Simulation summary

Task: estimate the PBE result for face-centered cubic Cu (-1.5% equibiaxial strain in (110)).
Answer: calculated band gap 0.00 eV
Measurements on unstrained Cu (Fm-3m) find a band gap of 0 eV (a metal, no gap).

Q: What does PBE give for Na3ZnYSe4 [P-43m, No. 215]?
A: The calculated band gap is 1.40 eV.

Q: What does PBE0+D3(BJ)-ATM give for InGa3Se3S [P3m1]?
A: The calculated band gap is 2.02 eV.

Q: What does HSE06@PBE give for B-Ta2O5 (+2.25% equibiaxial strain in (010))?
A: The calculated band gap is 4.76 eV.
In experiments on unstrained Ta2O5 (phase not stated), the band gap is 4.2 eV (300 K).

Q: What does r2SCAN give for Cd2Hg2SeTe3 [R3m, No. 160] (-0.75% equibiaxial strain in (0001))?
A: The calculated band gap is 0.00 eV.

Task: estimate the HSE06+D3(BJ) result for In2Al3P3As2 [R3m, No. 160] (+2.4% equibiaxial strain in (0001)).
Answer: calculated band gap 2.04 eV

Task: estimate the HSE06@PBE result for InGaAlP3 [Imm2] (+3% biaxial strain in the (001) plane).
Answer: calculated band gap 1.96 eV

Task: estimate the WC result for SnGeSi4 [Imm2, No. 44] (+0.5% equibiaxial strain in (001)).
Answer: calculated band gap 0.22 eV

Task: estimate the PBE result for Pb3ZrNb2O9 [P4mm, No. 99] (+0.8% uniaxial deformation along [001]).
Answer: calculated band gap 0.00 eV

Task: estimate the r2SCAN+rVV10 result for AuScSe2 [P3m1, No. 156].
Answer: calculated band gap 0.18 eV

Q: What does PBE+SOC give for InGa3PAs3 [Pm, No. 6]?
A: The calculated band gap is 0.27 eV.

Task: estimate the PBE result for BaMg2Bi2 [P-3m1, No. 164] (-1.5% equibiaxial strain in (0001)) (remark: doubtful).
Answer: calculated band gap 0.51 eV